| formula | space group | system | functional | remark | result | observed |
|---|---|---|---|---|---|---|
| iridium indium boride Ir2In2B | Immm | under an applied pressure of 4.5 GPa | PBEsol | without LO-TO splitting | highest phonon wavenumber at q = 0 (without LO–TO splitting) 648 cm-1 | - |
| Cs2NaInCl6 | Fm-3m | - | r2SCAN | - | one-third of the trace of the high-frequency dielectric tensor 2.757; orientationally averaged refractive index in the long-wavelength limit 1.661; refractive index difference n_e − n_o 0.000 | - |
| BaNbP2O8 | C2/m | - | PBEsol+DMFT | - | long-time d-shell moment in the paramagnet (maximum over sites) 0.933 μB; largest instantaneous d-shell moment m_inst 1.487 μB | - |
| monoclinic Ba2BiTaO6 | - | ε_[001] = -1%, uniaxial | HSEsol | - | theoretical minimum direct energy gap 3.533 eV | Ba2BiTaO6 (R-3): band gap 3.2 eV (film, 40 nm, optical absorption) |
| lanthanum zirconium scandium germanide La2ZrScGe2 | Immm | under an applied pressure of 8 GPa | HSE06 | without LO-TO splitting | highest phonon wavenumber at q = 0 (without LO–TO splitting) 274 cm-1 | - |
| LaZnSi | P63/mmc | - | r2SCAN | - | phonon-limited basal-plane resistivity at 300 K 46.77 μΩ-cm; ρ_c (phonon-limited, 300 K) 82.02 μΩ-cm; total EPC strength λ 0.525; 300 K electron mean free path 3.469 nm | - |
| Cs4Br2IClF4 | Amm2 | - | HSE06 | - | theoretical band gap E_g 3.7 eV | - |
| CuSiSO2 | Pmc21 | - | rVV10 | - | atomic volume 15 A^3/atom | - |
| Pb3SiCl2 | C2/m | - | LDA | - | atomic volume 28 A^3/atom | - |
| intermetallic Ca2MgNi2 | Immm | - | r2SCAN | - | ΔE_f -0.1 eV per atom | - |
| intermetallic Nb3Ti2Mo4 | P-3m1 | - | r2SCAN | - | phonon-limited basal-plane resistivity at 300 K 30.47 μΩ-cm; ρ_c (phonon-limited, 300 K) 32.22 μΩ-cm; total EPC strength λ 0.673; 300 K electron mean free path 3.233 nm | - |
| niobium rhodium tin antimonide Nb4Rh4Sn3Sb | P-43m | biaxial ε_∥ = -0.5%, (111) plane | r2SCAN+SOC | - | theoretical band gap E_g 0.0 eV | - |
| V3S2Se4 | P-3m1 | - | r2SCAN+D3(BJ) | - | net magnetization 0.4 μB/atom | - |
| BiSb3Se2Te4 | Pm | - | r2SCAN+D3(BJ) | - | atomic volume 31 A^3/atom | - |
| tin tantalum oxide SnTa2O6 | C2/c | - | PET-OMAD-S (machine-learned potential) | - | atomic volume 13 A^3/atom | SnTa2O6 (Cc): volume 12.85 Å³/atom (diffraction) |
| lanthanum silver gold silicide La2AgAu3Si4 | C222 | - | r2SCAN | - | calculated density 9.225 g/cm^3; average distance from each atom to its closest neighbor 2.634 Å; a-axis length 6.168 Å; lattice constant b 10.34 Å; length of lattice vector c 6.146 Å; average bond length from Ag to its 4 closest atoms 2.607 Å | - |
| InSiTe3 | P-31m | - | LDA | - | frequency of the lowest Γ-point optical mode (negative values denote imaginary frequencies) 30.76 cm-1 | - |
| ruthenium germanide RuGe2 | I4/mcm | - | LDA | - | electronic density of states near the Fermi level (within about 0.4 eV) 0.541 states/eV per atom; highest Γ-point phonon frequency of the simulation cell 294.2 cm-1 | - |
| yttrium gallium nitride YGaN2 | P-4m2 | ε_[100] = +1%, uniaxial | PBEsol on HSE06 bands + SOC | - | μ_n (directional avg., T = 300 K) 663.9 cm² V⁻¹ s⁻¹; longitudinal electron mobility (parallel to stress, 300 K) 695.7 cm² V⁻¹ s⁻¹; average electron mobility perpendicular to the stress at 300 K 648.0 cm² V⁻¹ s⁻¹; p-type carrier mobility at 300 K (orientational average) 41.63 cm² V⁻¹ s⁻¹; hole mobility parallel to the applied stress at 300 K 32.01 cm² V⁻¹ s⁻¹; average μ_h normal to the stress axis at 300 K 46.44 cm² V⁻¹ s⁻¹ | - |
| CaAg2In | P4/mmm | - | vdW-DF-cx | - | compression modulus 59 GPa | - |
| chalcopyrite zinc tin arsenide | I-42d | ε_[001] = -0.8%, uniaxial | evGW0@r2SCAN | - | theoretical minimum direct energy gap 0.641 eV | unstrained ZnSnAs2 (I-42d): band gap 0.73 eV |
| titanium tantalum cobalt silicide TiTaCo2Si2 | Amm2 | biaxial ε_∥ = -1.2%, (010) plane | rev-vdW-DF2 | - | electronic density of states near the Fermi level (within about 0.2 eV) 0.791 states/eV per atom; strain energy 1.326 meV atom⁻¹; average of the two in-plane principal stresses (tension taken as positive) -1.429 GPa | - |
| yttrium chromium nitride Y2CrN | R-3m | under biaxial strain of +3% in the (0001) plane, other dimensions fixed | LDA | - | net magnetization 1.0 μB/atom | - |
| indium gallium nitride InGaN2 | P3m1 | under an applied pressure of 3 GPa | r2SCAN | - | a-axis length 3.343 Å; length of lattice vector c 5.482 Å; calculated density 6.652 g/cm^3; average distance from each atom to its closest neighbor 1.986 Å; distance from indium to the closest atom in its first coordination shell 2.096 Å; longest In bond length in the first coordination shell 2.164 Å | - |
| Ga3AlP2Bi2 | Amm2 | - | PBEsol | - | VRH shear modulus G 28.35 GPa; E_VRH 73.04 GPa; VRH Poisson's ratio 0.288; v_L (polycrystal) 4.037 km s⁻¹; polycrystalline shear wave velocity 2.203 km s⁻¹; θ_D from elastic constants 248.7 K | - |
| lead zinc tin sulfide Pb2ZnSn2S5 | R-3m | - | r2SCAN | - | electronic density of states near the Fermi level (within about 0.2 eV) 0.023 states/eV per atom | - |
| ScInSb2Te6 | R3m | - | r2SCAN+rVV10 | - | a-axis length 4.231 Å; length of lattice vector c 61.62 Å; calculated density 6.096 g/cm^3; average distance from each atom to its closest neighbor 2.958 Å | - |
| W3MoS5Se3 | P3m1 | ε_[11-20] = +0.8%, uniaxial | r2SCAN+D3(BJ) | - | atomic volume 19 A^3/atom | - |
| ReB2-type ruthenium diboride | - | - | WC | - | electronic density of states near the Fermi level (within about 0.2 eV) 0.365 states/eV per atom | - |
| ringwoodite (magnesium orthosilicate) | - | - | rigid-ion Morse (force field) | - | atomic volume 10 A^3/atom | volume 9.36 Å³/atom (diffraction) |
| AlBN2 | R3m | under biaxial strain of +3% in the (0001) plane, other dimensions fixed | DD-PBE0 | - | theoretical minimum direct energy gap 5.642 eV | - |
| intermetallic Co3Ag2Al | C2/m | - | PBEsol | - | frequency of the lowest Γ-point optical mode (negative values denote imaginary frequencies) 98.84 cm-1 | - |